Calculated properties

crystal, space group, case, method, remark, result, expt.
NiPt5Co10, Pm, -, PET-OMat-S (machine-learned potential), -, lowest q = 0 optical phonon frequency ν_opt (minus sign if imaginary) 74.11 cm⁻¹, -
AuCaAs, P63/mmc, "+2% equibiaxial strain in (10-10), other strain components zero", DFT-PBEsol, without LO-TO splitting, top zone-centre optical mode 201 cm⁻¹, -
InGa2PSb2, Imm2, +1.6% uniaxial strain along [100], DFT-PBE, -, energy relative to the unstrained structure 1.653 meV/atom; longitudinal stress in uniaxial tension (+) or compression (−) 1.138 GPa, -
NbMo, I41/amd, -, MACE-MPA-0 (machine-learned potential), -, B_0 249 GPa, -
TiSi3O8, C2/m, +0.75% equibiaxial strain in (010), DFT-PBE, doubtful, m_e* 2.50 mₑ, -
AlGaInAs3, P3m1, keeping the InGaAlSb3 lattice, DFT-PBEsol, doubtful, G_VRH 24.05 GPa; Hill Young's modulus E_H 49.62 GPa; elastic tensor component C11 50.10 GPa; elastic tensor component C12 3.98 GPa; elastic tensor component C13 -1.38 GPa; elastic tensor component C33 56.16 GPa, -
NiPdPtFe, Pmmm, under an applied pressure of 4 GPa, DFT-PBE, -, calculated band gap 0.0 eV, -
ZnFeB8, C2/m, -, PET-OMat-S (machine-learned potential), -, E_f 0.3 eV per atom, -
W4SiGe5, Imm2, -, LAK, doubtful, N(E) within ~0.2 eV of E_F 0.610 states/eV per atom, -
MoNbO5, Amm2, -2.25% equibiaxial strain in (001), DFT-PBE, -, N(E) within ~0.2 eV of E_F 0.290 states/eV per atom; spin polarization around the Fermi energy -6.33 %, -
InGaSiO4, C2/m, -, DFT-PBEsol, -, cell volume per atom 14 A^3/atom, -
ZnLi2OSe, P4/mmm, -1.2% strain applied along the [100] axis, MACE-MPA-0 (machine-learned potential), -, lowest q = 0 optical phonon frequency ν_opt (minus sign if imaginary) -87.43 cm⁻¹, -
zincblende SiGe, -, -, PET-OMat-S (machine-learned potential), -, cell volume per atom 22 A^3/atom, -
TiZr2HfSe8, I-42m, -, DFT-PBE, -, E_f -1.0 eV per atom, -
wurtzite BN, -, under an applied pressure of 4 GPa, PET-MAD-S 1.6 (machine-learned potential), -, cell volume per atom 6 A^3/atom, BN (F-43m) at ambient pressure: volume 5.91 Å³/atom (diffraction)
Ni2PtZrSi4, Pm, -, rSCAN, doubtful: it includes the strain energy of another functional's geometry, E_f -0.5 eV per atom, -